FeVO4 in Imma
functional: AM05
largest spin moment on one atom: 3.766 μB
experiment: FeVO4 (P-1): ordered moment 4.51 μB (for Fe, the largest of three sites, along the ellipse's major axis, at 2 K, by neutron diffraction)